Simulation summary

| Crystal | Space group | System | measured | Theory | Remark | Result |
|---|---|---|---|---|---|---|
| Zn₃Ag₂Au₆ | C2/m | - | - | rVV10+SOC | - | volume per atom 17.3 A^3/atom |
| Ni₃Pt₃Ir | R-3 | - | - | LDA | doubtful: it includes the strain energy of another functional's geometry | enthalpy of formation 0.03 eV atom⁻¹ |
| Zr₄CN₃ | P-3m1 | (11-20) slab, 4.8-Å-thick slab | - | HISS | doubtful: it includes the strain energy of another functional's geometry | γ_surf 2.87 J m⁻² |
| CaGeO₃ perovskite | Pnma | point defect Cr_Ge, site fraction 1/8 | - | r²SCAN+rVV10 | - | total magnetic moment per cell 2 Bohr magnetons; maximum site-projected spin moment 1.761 Bohr magnetons |
| Al₃AgLa₁₂ | P4/mmm | - | - | r²SCAN+SOC | - | density of electronic states g(E) within roughly 0.4 eV on either side of the Fermi level 1.182 states/eV per atom |
| Hf3Ti2In | Cmmm | (010) surface, 13.2 Å film | - | r²SCAN+SOC | - | density of electronic states g(E) within roughly 0.2 eV on either side of the Fermi level 1.488 states/eV per atom |
| Al₂CuAgSe₄ | Amm2 | - | - | TASK | - | hole conductivity effective mass (directional harmonic mean) 0.745 m₀ |
| Sr2MgZnBi4 | I-4m2 | - | - | r²SCAN | - | volume per atom 31.0 A^3/atom |
| brownmillerite-type Al₂Ca₂O₅ | - | point defect Sb_Ca, site fraction 1/8 | - | DD-RSH-CAM | doubtful: the result may have an error that comes from the set-up or the analysis | maximum site-projected spin moment 0.159 Bohr magnetons |
| Ga₄Pd₆Y | P-6m2 | - | - | r²SCAN | - | unit cell dimension a 7.312 Å; c 3.849 Å |
| Sr₄Ba₃ | I4/mmm | (101) slab, 14.2-Å-thick slab | - | r²SCAN | - | calculated E_gap 0.00 eV |
| ordered BiSbS₁.₅Te₁.₅ | Pm | sheet, 1-layer-thick film | - | HSE06+D3(BJ) | - | ionization potential 5.59 eV |
| InHgTlBr₃Cl₃ | P1 | - | - | r²SCAN | - | hole conductivity effective mass (directional harmonic mean) 1.073 m₀; Voigt–Reuss–Hill shear modulus 4.69 GPa; E_VRH 12.66 GPa; energy of mixing ΔE_mix (reference states: TlHgInCl₆ and TlHgInBr₆, both in space group P312) -4.726 meV atom⁻¹; Poisson's ratio from the Hill-averaged bulk and shear moduli 0.351; vt (polycrystal) 0.987 km/s |
| AgPt₂S₄ | I4₁/amd | point defect Te_S, site fraction 1/16 | - | r²SCAN | - | substitution energy 0.29 eV |
| ordered Ge₀.₂₅Si₀.₇₅ | P-4m2 | neutral point defect V_Si (site 5 of 5), simulation box of 48 atoms | - | GFN1-xTB (tight binding) | - | calculated E_gap (HOMO-LUMO) 0.000 eV |
| Ga₄Pd₄Y₃ | C2/m | neutral point defect V_Pd (6-fold site), simulation box of 33 atoms | - | BEEF-vdW | doubtful: the average over energy may be far from the value at the Fermi level itself, and can even change the other way | density of electronic states g(E) within roughly 0.4 eV on either side of the Fermi level 0.584 states/eV per atom |
| Ni₅PdFe₄ | Pmmm | (110) slab, 4.1-Å-thick slab | - | PBEsol | - | density of electronic states g(E) within roughly 0.2 eV on either side of the Fermi level 1.121 states/eV per atom; degree of spin polarisation around EF -67.09 %; maximum site-projected spin moment 2.945 Bohr magnetons |
| TaSnO₃ | C2 | (100) slab, 10.3-Å-thick slab | - | PBEsol | - | γ_surf 0.68 J m⁻² |
| NiSi | Pmmn | - | NiSi (Pnma): volume = 12.15 Å³/atom (diffraction) | TM | - | volume per atom 11.2 A^3/atom |
| CuMgP | P6₃mc | (10-10) slab, 10.2-Å-thick slab | - | r²SCAN+rVV10 | - | γ_surf 1.22 J m⁻² |
| CoSr₃C₃PN₂ | Pm | - | - | PBEsol | - | hole conductivity effective mass (directional harmonic mean) 2.298 m₀ |
| Ga2Al2NP3 | P1 | neutral Ga vacancy (next to 4 P), 32-atom cell, from the pure elements | - | r²SCAN | - | formation energy E_f 4.26 eV |
| HfBaAs₂ | P6₃/mmc | (11-20) slab, 6.0-Å-thick slab | - | PBEsol | - | work function φ 3.33 eV |
| tetragonal CdCu₂GeSe₄ | - | point defect Mo_Ge, site fraction 1/5 | - | PBEsol | - | substitution energy 1.26 eV |
| TaW3GeSi7 | P4mm | - | - | rev-vdW-DF2 | doubtful: it includes the strain energy of another functional's geometry | enthalpy of formation -0.18 eV atom⁻¹ |
| CrLi₅Cl₈ | Cmmm | neutral point defect V_Li (site 2 of 2), simulation box of 28 atoms | - | mBJ | - | total magnetic moment per cell 5 Bohr magnetons; maximum site-projected spin moment 2.430 Bohr magnetons |
| Pd4AuIn | C2/m | (100) surface, 12.6 Å film | - | HSE06 | doubtful: it includes the strain energy of another functional's geometry | γ_surf 1.36 J m⁻² |
| YbAuSb | - | (10-10) film, about 8 Å thick, with Pd for the outermost Au | - | r²SCAN | - | work function φ 4.75 eV |
| SnPbSTe | P-1 | neutral point defect Hᵢ, 32-atom simulation cell, with respect to the elemental phases | - | rev-vdW-DF2 | doubtful: it includes the strain energy of another functional's geometry | formation energy E_f 1.10 eV |
| Co3Pd2Ni5 | Cm | neutral Ni vacancy (next to 4 Co and 8 Ni), 30-atom cell, from the pure elements | - | r²SCAN-L | doubtful: it includes the strain energy of another functional's geometry | formation energy E_f 1.35 eV |
| SiO2 | P-1 | Mg substituting for Si (site 2 of 2), 1 in 12 | undoped SiO2 (amorphous): band gap = 8.9 eV (approximate) | r²SCAN0 | - | calculated largest energy gap near the Fermi level 4.652 eV; calculated E_gap (HOMO-LUMO) 2.284 eV; total magnetic moment per cell 2 Bohr magnetons; maximum site-projected spin moment 0.676 Bohr magnetons |
| CuCoO₃ | R-3 | neutral point defect V_Co, 40-atom simulation cell, with respect to the elemental phases | - | LDA | doubtful: it includes the strain energy of another functional's geometry | formation energy E_f 5.82 eV |